Calculated properties

## AgCoFeV [Pmmm, no. 47]
r2SCAN meta-GGA results
remark: doubtful: it relaxed to a cell whose proportions differ from the given one's by over 8%
cell volume per atom: 14 A^3/atom

## Cd3STe2 [Imm2, no. 44]
N12-SX results
calculated smallest valence-to-conduction band gap at the same k-point: 1.423 eV

## C3H3IN2O3 [P21/m, no. 11], at 4.5 GPa
HSE06+D3(BJ) results
calculated smallest valence-to-conduction band gap at the same k-point: 3.315 eV

## hexagonal zirconium monoxide [P-62m, no. 189]
r2SCAN meta-GGA results
unit-cell parameter a: 5.286 Å
unit cell dimension c: 3.194 Å
volumetric mass density: 6.910 g/cm^3
mean nearest-neighbour distance: 2.185 Å
shortest Zr–neighbor distance in the first coordination shell: 2.145 Å
maximum first-shell bond length around zirconium: 2.264 Å

## AgCu7 [Fm-3m, no. 225]
EAM (force field) results
Voigt–Reuss–Hill shear modulus: 20.90 GPa
Young's modulus (Voigt–Reuss–Hill average): 59.07 GPa
elastic stiffness constant C11: 121.5 GPa
elastic stiffness constant C12: 108.6 GPa
elastic stiffness constant C44: 43.50 GPa
Poisson's ratio (Hill): 0.413

## ZrHf5O2 [C2, no. 5]
SevenNet-0 (machine-learned potential) results
formation energy per atom: -1.3 eV/atom

## TiNb3CN3 [R3m], -4.5% biaxial strain in the (10-10) plane
PET-MAD-S 1.6 (machine-learned potential) results
E_strained − E_unstrained: 55.55 meV atom⁻¹
avg. in-plane stress (+ = tension): -19.43 GPa

## CuTa9 [Cmmm, no. 65], at 4.5 GPa
r2SCAN meta-GGA results
maximum first-shell bond length around tantalum: 3.328 Å
(V − V_0)/V_0: -2.184 %

## antifluorite lithium telluride
DFT (PBEsol) results
Poisson's ratio (Hill): 0.219
polycrystalline longitudinal elastic wave velocity v_l: 3.863 km s⁻¹
polycrystalline transverse sound velocity: 2.317 km s⁻¹
Debye temperature from elastic constants: 271.1 K

## zinc metasilicate [Amm2, no. 38]
WC results
calculated smallest valence-to-conduction band gap at the same k-point: 2.882 eV

## Sc2InTe [R3m]
r2SCAN meta-GGA results
volumetric mass density: 5.388 g/cm^3
mean nearest-neighbour distance: 2.942 Å
unit-cell parameter a: 3.852 Å
unit cell dimension c: 23.92 Å
mean distance d_avg of the 6 nearest atoms from the Te site: 2.911 Å

## InPd2Hf [P4/mmm, no. 123], biaxially strained by -0.8% in the (001) plane
r2SCAN meta-GGA results
calculated band gap: 0.0 eV
observed: unstrained InPd2Hf (Heusler, Fm-3m): band gap = 0 eV (a metal, no gap)

## AlBN2 [P3m1]
PET-MAD-S 1.6 (machine-learned potential) results
formation energy per atom: -1.1 eV/atom

## Ru3Mo2 [P3m1, no. 156], at 12 GPa
rSCAN results
DOS near E_F (about ±0.2 eV): 0.839 states/eV per atom

## ReVMo2Te8 [Imm2, no. 44], (010) in-plane biaxial strain of +2%, no out-of-plane cell relaxation
evGW@r2SCAN results
calculated smallest valence-to-conduction band gap at the same k-point: 1.085 eV

## NbRu2Al [Pm-3m]
DFT (PBEsol) results
bulk modulus K: 238 GPa

## Cs2AgAuTe2 [P-6m2]
DFT (PBEsol) results
Voigt–Reuss–Hill shear modulus: 14.56 GPa
Young's modulus (Voigt–Reuss–Hill average): 37.47 GPa
elastic stiffness constant C11: 68.85 GPa
elastic stiffness constant C12: 38.14 GPa
elastic stiffness constant C13: 11.36 GPa
elastic stiffness constant C33: 33.74 GPa

## ZrSrSb2 [R-3m, no. 166], using the SrTiSb2 cell parameters
MVS results
calculated band gap: 0.0 eV

## Cu2USi2 [I4/mmm, no. 139]
optB88-vdW+SOC results
DOS near E_F (about ±0.4 eV): 1.186 states/eV per atom
largest single-site spin moment (m_max): 1.800 Bohr magnetons
largest magnitude of the atomic orbital moment μ_L: 2.184 Bohr magnetons
observed: ordered moment = 2 μB (for U, neutron powder diffraction)

## Cs2In3I2Br3 [C2/m]
SevenNet-0 (machine-learned potential) results
remark: doubtful: it relaxed to a cell whose proportions differ from the given one's by over 8%
cell volume per atom: 46 A^3/atom

## Hf4Y3LaO14 [R-3m, no. 166], biaxially strained by -1.5% in the (0001) plane
HSE06 hybrid DFT results
strain along the (0001) plane normal: 1.120 %

## C16H12O2Se9 [P-1, no. 2], using the C16H12O2S9 cell parameters
rVV10 results
mean nearest-neighbour distance: 1.343 Å
mean distance d_avg of the 2 nearest atoms from the Se site: 1.935 Å

## CrRaS2 [P4/nmm, no. 129], biaxially strained by +3% in the (001) plane
r2SCAN meta-GGA results
magnetization M: 1.0 μB per atom

## Al6CuRu2 [C2/c, no. 15]
MACE-MPA-0 (machine-learned potential) results
formation energy per atom: -0.3 eV/atom